Computed values

Experiment gives CsCdCl3 (Pm-3m) a volume of 28.12 Å³/atom (diffraction). cubic CsCdCl3 (Pm-3m) was studied in PET-OMAD-S (machine-learned potential), where its volume equals 28.2 Å³ per atom.